SevenNet-0 (machine-learned potential) run on LaMn₂Si₂ [I4/mmm, tetragonal] finished: volume per atom = 17.1 Å³ per atom [expt.: volume 18.03 Å³/atom (diffraction)]